Computed values

[HSE06+BSE] rubidium silver titanium selenide Rb₂Ag₂TiSe₄ in C222: binding energy of the first direct exciton = 0.547 eV
[DFT-PBEsol] Bi₂AsSeCl in I-4m2: DOS within ~0.2 eV of E_F = 0.117 states/eV per atom
[DFT (r2SCAN)] Cd₃In intermetallic in Pm-3m, +2.4% biaxial strain parallel to (001): V/N = 23.3 Å^3/atom
[rev-vdW-DF2] Ti2ZrS2Se4 in P3m1: ΔE_f = -1.18 eV/atom
[hybrid DFT (HSE06)] lead cadmium telluride Pb₂CdTe₃ in I4/mmm, with the lattice vectors of Hg₂CdTe₃: DOS within ~0.2 eV of E_F = 0.069 states/eV per atom
[GFN1-xTB (tight binding)] Si₂CGe in Pmc2₁, -1.5% biaxial strain parallel to (100): V/N = 15.9 Å^3/atom
[PBEsol+SOC] InAl₅P₂As₄ in P3m1, -1.5% biaxial strain parallel to (0001): m_h* (harmonic average over directions) = 0.240 m₀
[SevenNet-l3i5 (machine-learned potential)] ScNb₄Fe₅ intermetallic in P4/mmm: V/N = 14.7 Å^3/atom
[DFT (r2SCAN)] VFe4AlSi2 in R3m, -0.8% uniaxial strain along [0001]: average strain perpendicular to the loading direction = 0.203 %
[r²SCAN+rVV10] ZnInN in P4/nmm: ΔE_f = 0.19 eV/atom
[PET-OMAD-S (machine-learned potential)] ordered Sc₂S₀.₅Se₂.₅ in C2/m: shear modulus (VRH average) = 28.68 GPa, aggregate Young's modulus Y (VRH) = 70.63 GPa, Hill-averaged Poisson ratio = 0.231, aggregate compressional wave velocity V_P = 4.296 km/s, v_t (polycrystal) = 2.540 km/s, Debye temperature from elastic constants = 296.0 K
[WC] calcium lanthanum tin oxide CaLa₂SnO₆ in R-3: ΔE_f = -3.03 eV/atom
[rev-vdW-DF2] mercurous fluoride in Fm-3m: V/N = 17.9 Å^3/atom; vs experimental value: HgF (I4/mmm): volume = 18.25 Å³/atom (diffraction)
[AM05] AgRu intermetallic in P4/mmm: ΔE_f = 0.67 eV/atom
[MACE-MPA-0 (machine-learned potential)] ordered AlP₀.₂₅As₀.₂₅Sb₀.₅ in Amm2, under 1 GPa pressure: compression modulus = 71 GPa
[DFT (r2SCAN)] BeNaAgSiSe₄ in I-4, I-4 ordered phase, 33% dissimilar pairs: energy measured from that of the I-4 ordering with an unlike-pair fraction of 100% = 85.66 meV per atom